r2SCAN meta-GGA run on WMnFeAl (F-43m, no. 216), -1% equibiaxial strain in (001) finished: mass density = 11.00 g/cm³, mean NN distance = 2.508 Å, d_min(W–first shell) = 2.508 Å, longest W–neighbour distance in the first coordination sphere = 2.508 Å, strain perpendicular to the (001) plane = 0.693 %
r2SCAN meta-GGA run on RhIn2 (P4/mmm, no. 123) finished: mass density = 8.719 g/cm³, mean NN distance = 2.744 Å, lattice constant a = 4.592 Å, cell parameter along the c axis = 3.004 Å, Rh-site bond length averaged over the 10 nearest neighbours = 2.796 Å
r2SCAN meta-GGA run on Bi3O4Cl (P4/mmm) finished: mass density = 8.611 g/cm³, mean NN distance = 2.414 Å, lattice constant a = 3.921 Å, cell parameter along the c axis = 9.109 Å, Cl-site bond length averaged over the 20 nearest neighbours = 3.603 Å
r2SCAN meta-GGA run on Cd5Zn (P-6m2, no. 187) finished: mass density = 8.453 g/cm³, mean NN distance = 2.952 Å, lattice constant a = 2.978 Å, cell parameter along the c axis = 16.05 Å, Cd-site bond length averaged over the 12 nearest neighbours = 3.106 Å
r2SCAN meta-GGA run on Ba3Al3Ge2SbO14 (P321) finished: mass density = 5.006 g/cm³, mean NN distance = 1.886 Å, lattice constant a = 8.567 Å, cell parameter along the c axis = 5.135 Å, Al-site bond length averaged over the 4 nearest neighbours = 1.780 Å
r2SCAN meta-GGA run on BaSr4N2O2 (C2/m, no. 12) finished: mass density = 4.650 g/cm³, mean NN distance = 2.517 Å, lattice constant a = 13.04 Å, b = 4.611 Å, angle between the a and c axes of the conventional cell = 128.1 degrees, O-site bond length averaged over the 7 nearest neighbours = 2.834 Å
r2SCAN meta-GGA run on SrCaMo2O8 (I-4, no. 82) finished: mass density = 4.473 g/cm³, mean NN distance = 1.902 Å, lattice constant a = 5.332 Å, cell parameter along the c axis = 11.69 Å, mean interatomic distance between calcium and its 8 nearest neighbouring atoms = 2.500 Å, mean interatomic distance between strontium and its 8 nearest neighbouring atoms = 2.562 Å
r2SCAN meta-GGA run on Ru2Si (P-62m, no. 189) finished: mass density = 9.526 g/cm³, mean NN distance = 2.359 Å, lattice constant a = 6.047 Å, cell parameter along the c axis = 3.802 Å, mean first-shell distance at the Ru site = 2.695 Å [measured: Ru2Si (Pnma): density 9.749 g/cm³ (X-ray)]
r2SCAN meta-GGA run on Ca3PbF8 (Pm-3m, no. 221), +0.8% equibiaxial strain in (001) finished: mass density = 4.561 g/cm³, mean NN distance = 2.400 Å, d_min(F–first shell) = 2.390 Å, longest F–neighbour distance in the first coordination sphere = 2.908 Å, strain perpendicular to the (001) plane = -0.544 %
r2SCAN meta-GGA run on Ca4N4SeS (C2, no. 5) finished: mass density = 3.012 g/cm³, mean NN distance = 2.005 Å, lattice constant a = 13.82 Å, b = 3.990 Å, cell parameter along the c axis = 6.808 Å, angle between the a and c axes of the conventional cell = 106.0 degrees
GGA-PBEsol run on double perovskite Ba2GdSbO6 finished: mass density = 7.137 g/cm³, mean NN distance = 2.218 Å, lattice constant a = 8.456 Å, Gd-site bond length averaged over the 6 nearest neighbours = 2.234 Å [measured: density 7.054 g/cm³, a = 8.488 Å]
HSE06 hybrid DFT run on strontium plumbate (SrPbO3) (C2/m, no. 12) finished: mass density = 6.979 g/cm³, mean NN distance = 2.178 Å, lattice constant a = 12.39 Å, b = 3.936 Å, cell parameter along the c axis = 6.706 Å, angle between the a and c axes of the conventional cell = 94.28 degrees [measured: SrPbO3 (perovskite, Pnma): density 7.828 g/cm³ (from unit-cell volume)]
r2SCAN meta-GGA run on LiLuSiCO6 (R3, no. 146) finished: mass density = 4.596 g/cm³, mean NN distance = 1.563 Å, lattice constant a = 5.032 Å, cell parameter along the c axis = 15.71 Å, mean interatomic distance between carbon and its 3 nearest neighbouring atoms = 1.290 Å, mean interatomic distance between silicon and its 3 nearest neighbouring atoms = 1.565 Å
r2SCAN meta-GGA run on Ba3GeS4O (R3m, no. 160) finished: mass density = 4.030 g/cm³, mean NN distance = 2.395 Å, lattice constant a = 9.356 Å, cell parameter along the c axis = 10.26 Å, ⟨dNN⟩ for O = 1.770 Å, ⟨dNN⟩ for S = 2.449 Å [measured: Ba3GeS4O (orthorhombic): density 4.438 g/cm³ (calculated from X-ray cell)]
r2SCAN meta-GGA run on KCa2Cd2As3 (R-3m, no. 166) finished: mass density = 4.015 g/cm³, mean NN distance = 2.863 Å, lattice constant a = 4.536 Å, cell parameter along the c axis = 39.61 Å, Ca-site bond length averaged over the 4 nearest neighbours = 2.946 Å
r2SCAN+D3(BJ) run on H2InBr5 (P1, no. 1) finished: mass density = 3.746 g/cm³, mean NN distance = 1.919 Å, lattice constant a = 5.429 Å, b = 6.903 Å, cell parameter along the c axis = 7.097 Å, ⟨dNN⟩ for Br = 1.956 Å
GGA-PBEsol run on Ca2HgNAs (P4/mmm) finished: mass density = 6.181 g/cm³, mean NN distance = 2.470 Å, lattice constant a = 4.787 Å, cell parameter along the c axis = 4.333 Å, As-site bond length averaged over the 12 nearest neighbours = 3.281 Å
r2SCAN+D3(BJ) run on ZrTeS4 (P2/m) finished: mass density = 4.054 g/cm³, mean NN distance = 2.586 Å, lattice constant a = 5.825 Å, b = 3.721 Å, cell parameter along the c axis = 6.558 Å, angle between the a and c axes of the conventional cell = 90.51 degrees
HSE06 hybrid DFT run on Zn2GeSiSb3P (P1, no. 1) finished: mass density = 5.069 g/cm³, mean NN distance = 2.435 Å, lattice constant a = 5.916 Å, b = 5.967 Å, cell parameter along the c axis = 7.139 Å, P-site bond length averaged over the 4 nearest neighbours = 2.363 Å
r2SCAN meta-GGA run on NaCaCdInBr6 (R3, no. 146) finished: mass density = 3.987 g/cm³, mean NN distance = 2.864 Å, lattice constant a = 7.585 Å, cell parameter along the c axis = 19.31 Å, mean interatomic distance between calcium and its 6 nearest neighbouring atoms = 2.892 Å, mean interatomic distance between cadmium and its 6 nearest neighbouring atoms = 2.796 Å
r2SCAN meta-GGA run on SiC3N4 (Pm, no. 6) finished: mass density = 3.348 g/cm³, mean NN distance = 1.489 Å, lattice constant a = 4.139 Å, b = 2.486 Å, cell parameter along the c axis = 5.793 Å, angle between the a and c axes of the conventional cell = 90.31 degrees
r2SCAN+rVV10 run on SnBeSeTe (P63mc, no. 186) finished: mass density = 5.190 g/cm³, mean NN distance = 2.516 Å, lattice constant a = 3.856 Å, cell parameter along the c axis = 16.61 Å, Be-site bond length averaged over the 3 nearest neighbours = 2.264 Å
r2SCAN meta-GGA run on Rb4NbO4 (C2/m, no. 12) finished: mass density = 3.964 g/cm³, mean NN distance = 2.342 Å, lattice constant a = 10.02 Å, b = 6.623 Å, cell parameter along the c axis = 6.639 Å, angle between the a and c axes of the conventional cell = 108.5 degrees
r2SCAN meta-GGA run on ScAlGe (Cmcm, no. 63) finished: mass density = 4.478 g/cm³, mean NN distance = 2.694 Å, lattice constant a = 3.921 Å, b = 9.928 Å, cell parameter along the c axis = 5.508 Å, Ge-site bond length averaged over the 9 nearest neighbours = 2.762 Å [measured: a = 3.934, b = 9.928, c = 5.519 Å (cell quoted from ICSD entry 608009, on the paper's own axes)]
r2SCAN meta-GGA run on SrPd2SiAs (I4mm, no. 107) finished: mass density = 7.050 g/cm³, mean NN distance = 2.612 Å, lattice constant a = 4.323 Å, cell parameter along the c axis = 10.17 Å, As-site bond length averaged over the 5 nearest neighbours = 2.585 Å
r2SCAN meta-GGA run on CsMgZn3P3 (Pmm2) finished: mass density = 4.157 g/cm³, mean NN distance = 2.600 Å, lattice constant a = 4.078 Å, b = 4.179 Å, cell parameter along the c axis = 10.46 Å, mean first-shell distance at the P site = 2.515 Å
r2SCAN meta-GGA run on Cd2MgSe2Te (Immm, no. 71) finished: mass density = 6.168 g/cm³, mean NN distance = 2.828 Å, lattice constant a = 4.055 Å, b = 5.818 Å, cell parameter along the c axis = 12.20 Å, Cd-site bond length averaged over the 6 nearest neighbours = 2.906 Å
r2SCAN meta-GGA run on Mn4ZnGa3Ge4 (Amm2) finished: mass density = 6.833 g/cm³, mean NN distance = 2.525 Å, lattice constant a = 5.692 Å, b = 5.687 Å, cell parameter along the c axis = 11.79 Å, mean interatomic distance between gallium and its 9 nearest neighbouring atoms = 2.721 Å
r2SCAN meta-GGA run on LiSnNO (R3m) finished: mass density = 4.900 g/cm³, mean NN distance = 2.000 Å, lattice constant a = 3.355 Å, cell parameter along the c axis = 16.23 Å, Sn-site bond length averaged over the 4 nearest neighbours = 2.042 Å
HSE06 hybrid DFT run on K3RbSr4Bi4 (I4mm, no. 107) finished: mass density = 4.108 g/cm³, mean NN distance = 3.444 Å, lattice constant a = 8.068 Å, cell parameter along the c axis = 17.26 Å, ⟨dNN⟩ for Rb = 3.634 Å, ⟨dNN⟩ for K = 3.573 Å
r2SCAN meta-GGA run on BaAgBi (P-6m2) finished: mass density = 7.418 g/cm³, mean NN distance = 3.142 Å, lattice constant a = 4.931 Å, cell parameter along the c axis = 4.827 Å, Bi-site bond length averaged over the 3 nearest neighbours = 2.847 Å
r2SCAN meta-GGA run on MgHg3S2SeTe (Cm, no. 8) finished: mass density = 6.599 g/cm³, mean NN distance = 2.556 Å, lattice constant a = 15.82 Å, b = 4.346 Å, cell parameter along the c axis = 7.337 Å, angle between the a and c axes of the conventional cell = 116.5 degrees